Computed values

At the r2SCAN level, Ta2WGe6 (C222) shows a distance between nearest germanium atoms of 2.63 Å, a dNN(W–Ge) of 2.64 Å and a dNN(Ta–Ge) of 2.66 Å. At the r2SCAN level, Sr3Rh7P2 (R-3m) shows a V/N of 18.1 Å³ per atom. At the r2SCAN level, ordered W0.25Mo0.75 (Fm-3m) shows an avg. Bader charge (W) of -0.20 e and an avg. Bader charge (Mo) of 0.07 e. According to r2SCAN, ordered Ta0.5Nb0.5W (F-43m) has an ε1 at 633 nm of -2.1 and an ε2 at 633 nm of 22. According to r2SCAN, K2CaV2O7 (P-1) has a V/N of 16.0 Å³ per atom. In experiments on it, the volume is 16.20 Å³/atom (298 K, diffraction). According to r2SCAN+rVV10, AgPtTe4 (C2/m) has an ε1 at 633 nm of -17 and an ε2 at 633 nm of 23. At the r2SCAN level, CdSnGeO5 (C2/c) shows an energy separation ΔE to the next valence band of 0.01 eV. At the r2SCAN level, AcGa (Cmcm) shows an Ac 6d partial density of states at the Fermi level per eV per Ac atom of 0.64, an Ac 5f partial density of states at the Fermi level per eV per Ac atom of 0.058, a Ga 4s partial density of states at the Fermi level per eV per Ga atom of 0.022 and a Ga 4p partial density of states at the Fermi level per eV per Ga atom of 0.25. According to r2SCAN, wurtzite lanthanum mononitride (P63mc) has an ab-plane effective electron mass of 0.46 m_0 and an electron effective mass along c of 0.43 m_0. According to r2SCAN, SrLa2Fe6Si6 (I4/mmm) has a dNN(Fe–Si) of 2.36 Å, a dNN(La–Si) of 3.18 Å and a dNN(Sr–Si) of 3.26 Å. According to r2SCAN, MgAl4S7 (Pmn21) has a density of states effective mass for electrons of 0.40 m_0, an effective density of states at the conduction band edge at 300 K of 6.4e+18 cm⁻³, a gap to the next-higher conduction band of 0.33 eV, a hole effective mass of 2.2 m_0, a density-of-states mass md* for holes of 6.3 m_0 and an effective density of states in the valence band at 300 K of 4e+20 cm⁻³. At the r2SCAN+rVV10 level, LaAgP2Se6 (P-31c) shows an ab-plane effective electron mass of 0.70 m_0 and an electron effective mass along c of 14 m_0. At the r2SCAN+U level, K2MgMnF6 (Fm-3m) shows a density of states effective mass for electrons of 0.53 m_0, an effective density of states at the conduction band edge at 300 K of 9.8e+18 cm⁻³, an energy separation to the next conduction band of the same spin of 0.91 eV, a hole effective mass of 8.7 m_0, a density-of-states mass md* for holes of 9.2 m_0 and an effective density of states in the valence band at 300 K of 7e+20 cm⁻³. At the r2SCAN level, UNi2SiC (Cmcm) shows a net spin moment of 0.00 μB/atom. According to r2SCAN, Ag4ZnAl2 (R-3m) has an ε2^inter(0.5 eV) of 85, an ε2^inter(0.75 eV) of 30, an ε2^inter(1 eV) of 19, an ε2^inter(1.25 eV) of 17, an ε2^inter(1.5 eV) of 8.3 and an ε2^inter(2 eV) of 6.5. At the r2SCAN level, Sc2Ru3Al (P63/mmc) shows a CIE L* of 82, a CIELAB a* (+ red, − green) of 0.00, a colour coordinate b* of -1 and a C* of 1. At the r2SCAN level, Mg2Ag (Fd-3m) shows a computed energy band gap of 0.00 eV. According to r2SCAN+rVV10, C15H10BF2N3O2 (P-1) has an electron effective mass of 4.30 m_0. According to r2SCAN+rVV10, Ba2TeS (R-3m) has a Ba 5p electron count per atom (filled states) of 6.0, a barium 5p band centre (filled states only, valence band top at zero) of -12.39 eV, a Te 5s electron count per atom (filled states) of 1.8, a tellurium 5s band centre (filled states only, valence band top at zero) of -9.16 eV, a Te 5p electron count per atom (filled states) of 5.4 and a tellurium 5p band centre (filled states only, valence band top at zero) of -0.85 eV. According to r2SCAN, VMnFe4Si2 (R-3m) has a computed energy gap for the semiconducting spin direction of 0.52 eV. At the r2SCAN+U level, Fe(SO4)F (iron(III) sulfate fluoride) (P-1) shows an elastic tensor component C45 of -17.7 GPa, an elastic tensor component C46 of -7.0 GPa and an elastic tensor component C56 of 6.9 GPa. According to r2SCAN+U, Ag2CuMnO4 (P2/m) has an energy above the ground-state hull of 51 meV/atom and a density of 6.96 g/cm3. At the r2SCAN level, MgNiCu (Imma) shows a computed energy band gap of 0.00 eV. According to r2SCAN, LiCu6Al (P-6m2) has an ε1 at 633 nm of -19 and an ε2 at 633 nm of 10.